Computed values

Li2O (Fm-3m, #225) was studied in r2SCAN (remark: doubtful: it includes the strain energy of another functional's geometry), where its formation energy per atom equals -1.94 eV atom⁻¹. Experimentally, Li2O (Fm-3m) has a formation enthalpy of -598 kJ/mol (298 K, Kubaschewski thermochemical tables).